r2SCAN run on TaRuP in F4̄3m, No. 216 finished: cell volume per atom = 16.4 Å³/atom
r2SCAN run on V₆RuOs in Pm3̄, No. 200 finished: cell volume per atom = 13.4 Å³/atom
r2SCAN run on Tl3BSe3 in P21/m finished: cell volume per atom = 28.6 Å³/atom; vs lab value: volume 27.18 Å³/atom (diffraction)
r2SCANh run on K2NiP2 in Cmcm finished: cell volume per atom = 24.4 Å³/atom; vs lab value: volume 24.76 Å³/atom (diffraction)
PBEsol run on Ti₃Tc₂ in I4/mmm, No. 139 finished: cell volume per atom = 14.9 Å³/atom
r2SCAN run on U₂Ta in P6/mmm, No. 191 finished: cell volume per atom = 19.1 Å³/atom
r2SCAN+U run on Ca₃Mn₄Sc₂O₁₁ in Cm, No. 8 finished: cell volume per atom = 11.5 Å³/atom
r2SCAN+rVV10 run on RbAuBr₃ in I4/mmm, No. 139 finished: cell volume per atom = 32.3 Å³/atom; vs lab value: RbAuBr3 (C2/m): volume 33.93 Å³/atom (diffraction)
PBE run on Co₂Pt₂Zn in Immm, No. 71 finished: cell volume per atom = 13.5 Å³/atom
r2SCAN run on MnInZrF₉ in P3m1, No. 156 finished: cell volume per atom = 17.6 Å³/atom
HSE06 run on Ra₂MgUO₆ in Fm3̄m, No. 225 finished: cell volume per atom = 15.2 Å³/atom
r2SCAN run on Be₆C₁₆N₃ in Cmmm, No. 65, spin polarization neglected finished: cell volume per atom = 7.8 Å³/atom
r2SCANh run on rocksaline MgWN₂ finished: cell volume per atom = 9.6 Å³/atom
r2SCAN run on Ca2EuVO6 in R-3 finished: cell volume per atom = 12.8 Å³/atom
r2SCAN+rVV10 run on K₂PdTe₂ in Immm, No. 71 finished: cell volume per atom = 31.9 Å³/atom
r2SCAN+rVV10 run on Pb₂GaO₃Br in P3, No. 143 finished: cell volume per atom = 22.1 Å³/atom
r2SCAN run on HgPt₂I₆ in P1, No. 1 finished: cell volume per atom = 39.4 Å³/atom
PBE run on Ca3Pb in Pm-3m finished: cell volume per atom = 32.7 Å³/atom
r2SCAN+rVV10 run on NiTa2S5 in Cmcm finished: cell volume per atom = 19.7 Å³/atom
r2SCAN run on KHoO₂ in R3̄m, No. 166 finished: cell volume per atom = 15.8 Å³/atom
HSE06+D3 run on Nb2O3I4 in C2 finished: cell volume per atom = 26.6 Å³/atom
r2SCAN+U+rVV10 run on manganese(II) perrhenate in C2/m, No. 12 finished: cell volume per atom = 14.5 Å³/atom
PBE run on CsAl(CO₃)₂ in C2, No. 5 finished: cell volume per atom = 17.5 Å³/atom
r2SCAN+rVV10 run on TcCl3 in C2/m finished: cell volume per atom = 21.3 Å³/atom; vs lab value: volume 21.35 Å³/atom (100 K, diffraction)